First-principles data

ScLiSe2 (P-3m1, #164) / r²SCANh / calculated direct gap Eg,dir 2.955 eV
AlBiSe (P2_1/m, #11) / r²SCAN+rVV10 / calculated direct gap Eg,dir 0.957 eV
In4GaP3As2 (R3m, #160), +3% uniaxial strain along [11-20] / DFT-HSE06 / calculated direct gap Eg,dir 0.554 eV
Na3YP2O8 (C2/m, #12) / BLYP / calculated direct gap Eg,dir 5.050 eV
Ba3S2Se (P-3m1), on the lattice of Pb3S2Se / DFT-HSE06 / calculated direct gap Eg,dir 2.367 eV
TlInSeI6 (I-4, #82) / DFT-HSE06 / calculated direct gap Eg,dir 1.871 eV
MgSn2S2Se (Immm, #71), on the lattice of MgPb2S2Se / r²SCAN0 / calculated direct gap Eg,dir 1.944 eV
Ga2SeTe2 (Cc, #9), -0.5% biaxial strain in the (010) plane / DFT (LDA) / calculated direct gap Eg,dir 1.048 eV [experimental value: unstrained Ga2SeTe2 (defect zincblende with ordered vacancy planes, F-43m): band gap 1.22 eV (optical transmission and reflectance)]
In2AlGaP2Sb2 (Pm) / DFT-r2SCAN / calculated direct gap Eg,dir 0.424 eV
SrInGaSnO6 (R3, #146) / evGW0@r²SCAN / calculated direct gap Eg,dir 3.839 eV
SrGeNb2O8 (C2/m) / SOGGA11-X / calculated direct gap Eg,dir 8.062 eV
WMo2Se2Te4 (P-6m2, #187) / rVV10 / calculated direct gap Eg,dir 0.554 eV